Simulation summary

With HSE06, we obtain for La₂CdThO₆ in R3̄m a calculated direct gap E_g^dir of 3.34 eV, a density ρ of 6.85 g/cm^3 and an energy above the lowest-energy combination of other phases of 65 meV atom⁻¹.
Calculations on Rb₃LaI₃Br₃ in C2/c with HSE06 yield a calculated direct gap E_g^dir of 4.57 eV.
With r²SCAN0, we obtain for Cs₃NaLiF₅ in Cm a calculated direct gap E_g^dir of 9.04 eV, a density ρ of 4.24 g/cm^3 and an energy above the lowest-energy combination of other phases of 46 meV atom⁻¹.
Calculations on Cs2SiN2 in Ibam with HSE06 yield a calculated direct gap E_g^dir of 1.84 eV.
Calculations on Fe₉NbO₁₆ in P3m1 with r²SCANh yield a calculated direct gap E_g^dir of 2.55 eV and a density ρ of 5.01 g/cm^3.
Calculations on Fe₄Mo₃O₁₃ in P1 with r²SCAN+U yield a calculated direct gap E_g^dir of 2.21 eV.
Calculations on Li₅BO₄ in Pmmn with HSE06 yield a calculated direct gap E_g^dir of 7.37 eV.
Calculations on KNiCrF₆ in F4̄3m with PBE yield a calculated direct gap E_g^dir of 1.51 eV.
Calculations on CsInTe₂ in I4̄2d with r2SCAN yield a calculated direct gap E_g^dir of 1.54 eV.
Calculations on BaHoFe₄O₇ in C2 with r²SCAN+U (remark: 4f levels left out) yield a calculated direct gap E_g^dir of 1.29 eV.
Calculations on TlBa2NbO6 in C2/m with HSE06 yield a calculated direct gap E_g^dir of 3.76 eV.
Calculations on LiAgH₂ in P4₂/mcm with r²SCAN+rVV10 yield a calculated direct gap E_g^dir of 1.57 eV.
With r²SCANh, we obtain for Cu3PS4 in P-43m a calculated direct gap E_g^dir of 1.26 eV, a density ρ of 4.22 g/cm^3 and an energy above the lowest-energy combination of other phases of 44 meV atom⁻¹.
Calculations on ordered Zr₀.₅Ti₀.₅O₂ in C2/m with HSE06 yield a calculated direct gap E_g^dir of 5.09 eV and a density ρ of 4.26 g/cm^3. As measured, Zr0.5Ti0.5O2 (alloy, Pbcn) has a band gap of 3.65 eV (diffuse reflectance at room temperature). As measured, Zr0.5Ti0.5O2 (orthorhombic, Pbcn) has a density of 5.15 g/cm³ (theoretical density from unit cell).
With HSE06, we obtain for PtBS₃ in R3̄ a calculated direct gap E_g^dir of 1.54 eV.
Calculations on lithium selenide (Li₂Se) in F4̄3m with HSE06 yield a calculated direct gap E_g^dir of 4.41 eV.
With r²SCAN+rVV10, we obtain for Rb₂Fe₃Te₄ in Ibam a calculated direct gap E_g^dir of 0.56 eV.
Calculations on cubic double perovskite strontium aluminum niobate with r2SCAN yield a calculated direct gap E_g^dir of 3.50 eV.
With HSE06, we obtain for MnAlSb₂O₆ in P1 a calculated direct gap E_g^dir of 2.77 eV.
Calculations on SrCaHf₂O₆ in R3 with PBE0 yield a calculated direct gap E_g^dir of 7.24 eV, a density ρ of 6.83 g/cm^3 and an energy above the lowest-energy combination of other phases of 46 meV atom⁻¹.
Calculations on Hg2P2Se6 in C2/c with HSE06 yield a calculated direct gap E_g^dir of 1.92 eV.
With HSE06, we obtain for NaLi₂VO₄ in I4̄2m a calculated direct gap E_g^dir of 5.50 eV.
With r²SCANh, we obtain for SrMg₂N₂ in P3̄m1 a calculated direct gap E_g^dir of 3.06 eV and a density ρ of 3.83 g/cm^3.
Calculations on Ag2PbSiS4 in I-42m with HSE06 yield a calculated direct gap E_g^dir of 1.84 eV.
Calculations on K2ZnAc2S5 in P3m1 with HSE06 yield a calculated direct gap E_g^dir of 2.99 eV.
Calculations on SnI₂F₂ in P2/c with HSE06 yield a calculated direct gap E_g^dir of 2.00 eV.
With HSE06, we obtain for X1-holmium monosilicate (remark: 4f levels left out) a calculated direct gap E_g^dir of 6.70 eV.
Calculations on cesium chromium trichloride (CsCrCl₃) in C2/c with HSE06 yield a calculated direct gap E_g^dir of 3.29 eV.
With HSE06, we obtain for LuAuO₂ in R3̄m a calculated direct gap E_g^dir of 3.54 eV, a density ρ of 10.62 g/cm^3 and an energy above the lowest-energy combination of other phases of 31 meV atom⁻¹.
With HSE06, we obtain for NiBrCl2 in P-1 a calculated direct gap E_g^dir of 2.15 eV.
Calculations on Cs₃AuPbGe₃ in Pmm2 with HSE06 yield a calculated direct gap E_g^dir of 1.09 eV.
With HSE06, we obtain for iron phosphorus trisulfide (FePS₃) in C2/m a calculated direct gap E_g^dir of 2.91 eV.